TiSnS₄ [P2/m], sheet, 1 layer by rVV10 -> N(E) within ~0.2 eV of E_F 0.134 states/eV per atom
La₅Sn₃I [P6₃/mcm] by DFT (r2SCAN) -> volume per atom 33 Å³/atom; vs expt.: volume 31.45 Å³/atom (diffraction)
Ge5SiC2 [P3m1], (11-20) surface, 9.0 Å film by r²SCAN+D3(BJ) (remark: doubtful: it includes the strain energy of another functional's geometry) -> specific surface energy 0.8 J m⁻²
rocksalt NaCl(110) surface [Fm3̄m], 11.9 Å film by HSE06@PBE -> calculated energy band gap 5.7 eV; vs expt.: bulk NaCl (Fm-3m): band gap 8.6 eV (298 K)
LiCd(101̄0) surface [R3̄m], 6.1 Å film by MACE-MPA-0 (machine-learned potential) -> specific surface energy 0.6 J m⁻²
HfSeTe [P3m1], sheet, 1 layer by DFT (LDA) (remark: doubtful: it includes the strain energy of another functional's geometry) -> formation enthalpy -1.0 eV per atom
Fe3Ni2 [C2/m] by SevenNet-0 (machine-learned potential) -> lowest optical phonon frequency at Γ (imaginary shown as negative) 83.20 cm-1
K4BrCl3 [Im-3m] by revPBE (remark: doubtful: it includes the strain energy of another functional's geometry) -> formation energy referenced to the Pm3̄m phases of KCl and KBr 5.411 meV atom⁻¹
WMoS₃Te [P3m1], sulfur-site phosphorus (site 3 of 3), 1 in 12 by PBE+D3(BJ) -> lattice parameter a 3.244 Å, c 12.31 Å, mean dopant–neighbour distance over the 3 closest atoms 2.444 Å, change in cell volume per atom -0.863 %
BaSrZnTeO₆ [F4̄3m] by PBEsol+U -> birefringence (n_e − n_o) 0.000
Mo₄SSe₇ [P3m1] by HSE06@PBE -> calculated widest band gap in the vicinity of the Fermi level 1.137 eV, calculated energy gap between occupied and unoccupied states 1.137 eV
frohbergite (FeTe₂), (010) surface plane, 15.6 Å film by DFT (r2SCAN) (remark: doubtful) -> electron work function 4.9 eV
SnPtSeS₃, sheet by hybrid DFT (HSE06) (remark: doubtful) -> ionization potential (IP) 6.6 eV
Ge₃Si₃N₈ [R3], neutral nitrogen-site vacancy (next to 2 Ge and 1 Si), 28-atom cell by AM05 (remark: doubtful) -> total spin moment per cell 0.431 μB, maximum local spin moment 0.066 μB
Pt₂GeSi [Cm] by DFT (LDA) -> average distance from Pt to its 10 nearest neighbors 2.686 Å
TlBiS2 [R-3m], P substituting for S, under +1.5% of biaxial strain in the (0001) plane, 25% P by DFT-PBE -> lattice parameter a 4.219 Å, c 21.11 Å, mean dopant–neighbour distance over the 6 closest atoms 2.922 Å, change in cell volume per atom -4.079 %
WMoO₆ [Pm], sheet, 2 layers by DFT (r2SCAN) -> reciprocal of the direction-averaged inverse hole effective mass 1.194 mₑ
HfSnS₄ [Imma] by DFT-PBEsol (remark: doubtful: it includes the strain energy of another functional's geometry) -> formation enthalpy -1.0 eV per atom
WGeSi(100) surface [I4mm], 6.5 Å film by DFT (LDA) -> electron work function 5.1 eV
Sr2HfZrO6 [I4/m] by MACE-MPA-0 (machine-learned potential) -> lowest optical phonon frequency at Γ (imaginary shown as negative) -84.95 cm-1
LiGaAsI(112̄0) surface [R3m], 12.4 Å film by DFT (LDA) -> calculated minimum vertical band gap 0.987 eV
Ge₂SeS₃ [C2] by DFT-PBEsol (remark: doubtful) -> reciprocal of the direction-averaged inverse hole effective mass 0.536 mₑ
cubic Laves phase LuFe₂, iron-site copper, 25% Cu by RPBE -> N(E) within ~0.4 eV of E_F 1.002 states/eV per atom, spin polarization near E_F -43.62 %, total spin moment per cell 5.022 μB, maximum local spin moment 1.981 μB
VNbC2 [R-3m] by DFT-PBE -> N(E) within ~0.4 eV of E_F 0.460 states/eV per atom
Ba2ScTaO6 [P4/mmm], neutral O vacancy (next to 2 Sc), 30-atom cell by DFT (r2SCAN) (remark: doubtful: the moment doesn't fit the electron count, so bands are partly filled on this k-mesh) -> total spin moment per cell 1.125 μB, maximum local spin moment 0.037 μB
Hf₃TiO₈ [I4̄2m], neutral fluorine interstitial defect, 24-atom cell by DFT-PBE -> total spin moment per cell 1 μB, maximum local spin moment 0.519 μB
Zn₄Si₃GeN₈ [P1] by DFT (LDA) -> average distance from Si to its 4 nearest neighbors 1.746 Å
TaMo2Cu2Al6 [Cm], neutral Al vacancy (next to 6 Al, 2 Cu, 3 Mo and 1 Ta), 33-atom cell by DFT (r2SCAN) -> N(E) within ~0.4 eV of E_F 0.454 states/eV per atom
LiAgIn2Te4 [I-4], Na substituting for Li, 1 in 4 by PBEsol+D3(BJ) (remark: doubtful: it includes the strain energy of another functional's geometry) -> substitution energy E_sub 0.5 eV
MgPb₃Se₄ [R3̄m], neutral lead self-interstitial, 32-atom cell, from the pure elements by rSCAN (remark: doubtful: it includes the strain energy of another functional's geometry) -> ΔE_f 3.1 eV
Pd3PtAl3Ge [R3] by MACE-MPA-0 (machine-learned potential) -> VRH shear modulus G 55.26 GPa, aggregate Young's modulus Y (VRH) 146.5 GPa, C11 207.5 GPa, C12 98.83 GPa, C13 103.4 GPa, C33 238.0 GPa
IrRhPt2O8 [Pmmm] by revPBE -> N(E) within ~0.4 eV of E_F 0.518 states/eV per atom